Computed values

* hexagonal dipraseodymium trioxide: the Hubbard-I limit (on PBEsol, with multiplets scaled to measurement) f ion's valence in the Hubbard-I limit 3, energy to bring an electron from the filled bands into the f shell, in the Hubbard-I limit 5.7 eV
* CdVO3 [Pnma]: r2SCAN+U largest atomic moment 0.73 μB, magnetisation 0.17 T, lead of parallel spins over the best other order 1 meV per magnetic atom; vs measured: net moment = 0.2 μB/atom (roughly, at 2 K, by SQUID magnetometry, on a polycrystal)
* WAsOF₇ [P1, #1]: r2SCAN+D4 volume 14.9 Å³/atom
* MnFeSiO4 [P21]: r2SCAN+U net magnetic moment 0.00 μB/atom
* YNi2B2C [I4/mmm]: r2SCAN bulk modulus 194 GPa; vs measured: bulk modulus = 200 GPa (298 K, compression under pressure)
* TaNi₈ [I4/mmm, #139]: r2SCAN formation energy -0.13 eV/atom
* KBaMn2O5 [Immm]: r2SCAN calculated least direct gap 0.62 eV
* perovskite-type SmRh₃B: r2SCAN (remark: 4f moments left out; the magnetic order is undecided) largest atomic moment 0.22 μB, magnetisation 0.10 T, size of the spin polarisation at Fermi level 8 %, lead of parallel spins over the best other order 3 meV per magnetic atom
* TiMn₂AlC₂ [P6₃/mmc, #194]: r2SCAN volume 10.9 Å³/atom
* KWOF5 [I4mm]: r2SCAN+rVV10 net magnetic moment 0.00 μB/atom
* Sr₂ZnN₂ [I4/mmm, #139]: HSE06 calculated least direct gap 1.67 eV
* C₂N₃Cl₃ [Cmc2₁, #36]: r2SCAN+D4 volume 18.2 Å³/atom
* GeHCl₃ [Pnma, #62]: r2SCAN+rVV10 net magnetic moment 0.00 μB/atom
* CuScZr₂S₆ [P3̄1m, #162]: r2SCAN formation energy -1.64 eV/atom
* KBF₄ (potassium borofluoride) [P4̄3m, #215]: HSE06 calculated band gap 9.49 eV
* CsK2Bi [Fm-3m]: HSEsol formation energy -0.45 eV/atom
* Hf₂Co₃Si₄ [Cmce, #64]: r2SCAN calculated band gap 0.00 eV
* CuBe₂B [Fm3̄m, #225]: r2SCANh calculated band gap 0.00 eV
* BeAl₂O₄ (beryllium aluminium oxide) [P6₃mc, #186]: the Bethe-Salpeter equation (on r2SCAN's bands) binding energy of the lowest singlet exciton by the Bethe-Salpeter equation 0.587 eV, height of the first bright exciton above the lowest singlet 0.000 meV, separation of the lowest singlet from the first that isn't dark 0.000 meV, total oscillator strength of the first bright exciton 5.03 per nm³, best-polarised oscillator strength of the first bright exciton 7.5 per nm³, height of the lowest singlet exciton above the lowest triplet 84.5 meV
* Rb2Sn2BrF5 [Cm]: HSE06 calculated least direct gap 4.73 eV, density 3.58 g/cm³, energy above competing phases 14 meV/atom
* NaBa₃N [Pm3̄m, #221]: r2SCAN formation energy -0.25 eV/atom
* PbMgO₃ [R3̄, #148]: r2SCANh formation energy -1.75 eV/atom
* K₂NaTlAs₂ [Ibam, #72]: HSEsol net magnetic moment 0.00 μB/atom
* ThSnF₆ [P3, #143], compare: mixture: PBEsol volume in PBEsol 16.59 Å³ per atom, formation energy in PBEsol -3.390 eV per atom